GaF3 (R-3c): calculated and measured properties

Formation energy. Calculations give -2.677 eV/atom with rev-vdW-DF2, -2.919 eV/atom with PET-MAD-S 1.6 (machine-learned potential), -2.742 eV/atom with optB88-vdW, -2.944 eV/atom with r2SCAN+rVV10, -2.785 eV/atom with HSE06, -3.031 eV/atom with LAK, -2.608 eV/atom with PBE+D3, -2.715 eV/atom with r2SCAN-L, -2.903 eV/atom with r²SCAN, -2.583 eV/atom with MACE-MPA-0 (a learned potential that was trained on PBE), at its own relaxed structure and not DFT's, -2.816 eV/atom with LDA, -2.672 eV/atom with BEEF-vdW, with its ensemble's spread, -2.628 eV/atom with PBEsol and -2.582 eV/atom with PBE. Experiment gives -278 kcal/mol, or -3.01 eV/atom (formation enthalpy, single crystal, 298 K) and -1174.9 kJ/mol, or -3.0443 eV/atom (formation enthalpy, 298.15 K).

Volume. Calculations give 12.46 Å³/atom with PW91, 12.46 Å³/atom with SevenNet-l3i5 (machine-learned potential), 11.13 Å³/atom with PBEsol+D3(BJ), 12.22 Å³/atom with HSE06, 11.93 Å³/atom with PET-OMat-S+D3(BJ) (machine-learned potential), 12.38 Å³/atom with vdW-DF2, 12.13 Å³/atom with revPBE+D3, 11.98 Å³/atom with PBE+D3, 11.52 Å³/atom with vdW-DF3-opt2, 11.52 Å³/atom with r²SCAN, 12.19 Å³/atom with PBE0, 11.67 Å³/atom with rev-vdW-DF2, 12.51 Å³/atom with PBE and 10.8 Å³/atom with LDA. Experiment gives 11.77 Å³/atom (293 K, diffraction).

Lattice constant a. Calculations give 4.967 Å with r2SCAN-L, 5.081 Å with PBE0, 5.09 Å with BEEF-vdW, 4.886 Å with r2SCAN+D4, 4.982 Å with PBEsol, 4.977 Å with MS2, 4.818 Å with LDA, 4.891 Å with r2SCAN+D3, 5.102 Å with PBE, 5.198 Å with BLYP, 4.991 Å with HSEsol, 4.903 Å with optB86b-vdW, 5.149 Å with B3LYP and 4.936 Å with r²SCAN. Measurements give 5 Å (VF3 type).